Simulation summary

According to PBEsol, YH2F (P4/mmm) (at 3 GPa) has a lattice parameter along the a axis of 4.133 Å, a cell parameter along the c axis of 4.254 Å, a crystal density of 2.512 g cm⁻³, a ⟨dNN⟩ of 2.082 Å, a minimum first-shell coordination distance d_min of H of 2.066 Å and a longest H–neighbour distance in the first coordination sphere of 2.066 Å.
According to PET-OMAD-S (machine-learned potential), NbSiC2 (P3m1, #156) (-1% uniaxial strain along [11-20]) has a strain energy of 0.958 meV atom⁻¹ and a uniaxial stress (+ tensile, − compressive) of -2.656 GPa.
At the PBE+D3(BJ) level, 1T-SnSe2 (-1% biaxial strain in the (0001) plane) shows a lattice parameter along the a axis of 3.796 Å, a cell parameter along the c axis of 6.064 Å, a crystal density of 6.070 g cm⁻³, a ⟨dNN⟩ of 2.716 Å, a minimum first-shell coordination distance d_min of Se of 2.716 Å and a longest Se–neighbour distance in the first coordination sphere of 2.716 Å. In the lab, unstrained SnSe2 (hexagonal layered, P-3m1) shows a = 3.81, c = 6.133 Å (powder X-ray diffraction). In the lab, unstrained SnSe2 (trigonal, P-3m1) shows a density of 6.01 g/cm³.
At the GFN1-xTB (tight binding) level, In2GaAlN4 (P3m1, #156) (+1.5% biaxial strain in the (11-20) plane, other dimensions held) shows a strain energy of 4.033 meV atom⁻¹ and a direction-averaged in-plane stress σip (positive for tension) of 2.800 GPa.
According to PBE, Ga2NP (R3m) has a volume of 16.2 Å³ per atom.
At the PBE level, TaBiV2O10 (Pm, #6) shows a mean distance between the bismuth site and the 6 closest atoms of 2.123 Å.
According to PBEsol, Rb2CsScF6 (I4/m) (remark: doubtful) has a hole eff. mass (directional harmonic avg.) of 3.542 m_0.
At the PBEsol level, Pb2ZrSnO6 (P4mm, #99) shows a hole eff. mass (directional harmonic avg.) of 0.663 m_0.
At the PET-OMat-S (machine-learned potential) level, LiInAuSn (F-43m) shows an elastic stiffness coefficient c11 of 45.87 GPa, an elastic stiffness coefficient c12 of 50.76 GPa and an elastic stiffness coefficient c44 of 3.82 GPa.
At the SevenNet-0 (machine-learned potential) level, a 2D form of MnPTe3 (+1.5% biaxial strain in its plane) shows a strain energy of 2.070 meV atom⁻¹ and a mean in-plane stress (σxx + σyy)/2 (negative in compression) of 0.561 N/m.
At the PET-OMat-S (machine-learned potential) level, Al3Nb3As8 (P-6, #174) shows an incompressibility of 19 GPa.
According to PBEsol, Cu2HOI (Pnma, #62) has a G_VRH of 11.69 GPa, a Hill-averaged Young's modulus of 31.24 GPa, a νH of 0.337, an aggregate compressional wave velocity VP of 3.009 km/s and a S-wave velocity of the polycrystalline material of 1.493 km/s.
According to SevenNet-l3i5 (machine-learned potential), GaAl7N8 (P3m1) has a volume of 10.8 Å³ per atom.
According to PBEsol, alpha-Sn (Fd-3m) (+1.5% biaxial strain in the (001) plane) has a volume of 35.5 Å³ per atom. Experiment gives unstrained Sn (Fd-3m) a volume of 34.19 Å³/atom (diffraction).
At the PBEsol level, NiCoO2 (R-3m, #166) (on the lattice of PtCoO2) shows a magnetic moment of 0.12 μB per atom.
At the MS2 level, TiTaNbCo9 (P4mm, #99) shows a calculated band gap of 0.00 eV.
At the GFN1-xTB (tight binding) level, In3PAs2 (Imm2) shows a volume of 27.5 Å³ per atom.
At the r2SCAN level, CuCo2BiO4 (C2/m, #12) (remark: doubtful) shows an electronic DOS in a window of about ±0.2 eV centered on the Fermi energy of 0.261 states/eV per atom.
According to rev-vdW-DF2, MnBr2 (C2/m, #12) (at 3 GPa) has a magnetic moment of 0.00 μB per atom.
According to PBE, Sr2ZrNbO6 (P4/mmm) (at 4 GPa) has an electronic DOS in a window of about ±0.2 eV centered on the Fermi energy of 0.222 states/eV per atom.
According to PBEsol, MgCd2ZnO4 (R3m, #160) has an elastic stiffness coefficient c33 of 210.3 GPa, an elastic stiffness coefficient c44 of 19.76 GPa, a νH of 0.392, an aggregate compressional wave velocity VP of 5.118 km/s, a S-wave velocity of the polycrystalline material of 2.153 km/s and a ΘD (elastic) of 301.2 K.
At the PBE level, HfNbO4 (R-3m, #166) (-1% biaxial strain in the (0001) plane) shows an electronic DOS in a window of about ±0.2 eV centered on the Fermi energy of 0.904 states/eV per atom.
At the PBE level, a sheet of Ta2PdS6 (+1.6% biaxial strain in its plane) shows a work function φ of 5.51 eV.
According to revPBE+D3(BJ), In2O (Pn-3m, #224) has an electronic DOS in a window of about ±0.2 eV centered on the Fermi energy of 0.525 states/eV per atom.